| Formula | Space group | System | Method | Calculated E_gap [eV] | lab value |
|---|---|---|---|---|---|
| Pd₂B | C2/m, No. 12 | - | HSE06 | 0.00 | - |
| Zr₂AgAl | P4/mmm, No. 123 | - | HISS | 0.00 | - |
| MgHg3SeTe3 | R3m | on the lattice of MgCd3SeTe3 | HSE06 | 0.43 | - |
| TiRuGa | Imma, No. 74 | in the ScRuGa lattice | optB88-vdW | 0.00 | - |
| RbNbS₃ | Amm2, No. 38 | in the KNbS₃ lattice | PBEsol | 0.00 | - |
| B₃NP₂ | Imm2, No. 44 | +1.2% [001] uniaxial strain | DD-RSH-CAM | 1.55 | - |
| Ta₄CP₂N | P-3m1, No. 164 | - | rev-vdW-DF2 | 0.00 | - |
| InGaS₃ | Cmc2₁, No. 36 | (010) plane strained biaxially by +1.5%, remaining dimensions unchanged | MS-B86bl | 2.03 | unstrained InGaS3 (P61): band gap 2.73 eV (imaging spectroscopic ellipsometry) |
| BiSc3S2Te4 | R3m | - | HSE06+D3(BJ) | 1.11 | - |
| beta-gallium(III) oxide | C2/m, No. 12 | under biaxial strain of -1.5% in the (001) plane | HSE06 | 4.25 | unstrained Ga2O3 (C2/m): band gap 4.9 eV (direct) |
| CuCoP | F-43m | - | SCAN+rVV10 | 0.00 | - |
| TaRh₂ | Cmcm, No. 63 | under biaxial strain of -2.4% in the (010) plane | LDA | 0.00 | - |
| α-lead(II) oxide | P4/nmm, No. 129 | +1.6% [100] uniaxial strain | TM | 1.21 | unstrained PbO (litharge (α, tetragonal), P4/nmm): band gap 1.9 eV |
| sodium diselenide (NaSe) | R3m, No. 160 | in the NaS lattice | HSEsol | 1.22 | - |
| Li₄IClBr₂ | I-4, No. 82 | - | HSE06 | 5.63 | - |
| NbTi2MoB4 | Amm2 | on the lattice of NbW2MoB4 | HSE06 | 0.00 | - |